{"formula": "hexagonal CoSe", "sg": "P6₃/mmc", "case": "ε_[0001] = -3.6%, uniaxial", "xc": "DFT-r2SCAN", "volume [Å³ per atom]": 14.2, "measured": "unstrained CoSe (P63/mmc): volume = 15.12 Å³/atom (diffraction)"}